DFT results

DFT (PBEsol) run on NbCo₃ (P6₃mc) finished: volume = 11.8 Å³ per atom
MS2 run on orthorhombic strontium bismuth niobate finished: volume = 13.8 Å³ per atom; vs measured: volume 13.53 Å³/atom (diffraction)
r²SCAN+D3 run on Pt₂Al₃ (P3̄m1) finished: volume = 15.7 Å³ per atom
revPBE+D3 run on rock-salt SrTe (Fm-3m) finished: volume = 35.9 Å³ per atom
r²SCAN-L run on PrPt (Pnma) finished: volume = 24.9 Å³ per atom
r²SCAN+D4 run on alpha-selenium dioxide finished: volume = 14.7 Å³ per atom; vs measured: volume 14.75 Å³/atom (286 K, diffraction)
optB86b-vdW run on Tm2ZnS4 (Pnma) finished: volume = 22.9 Å³ per atom; vs measured: volume 23.21 Å³/atom (diffraction)
AM05 run on rhodochrosite (manganese carbonate) finished: volume = 10.2 Å³ per atom; vs measured: volume 10.29 Å³/atom (295 K, diffraction)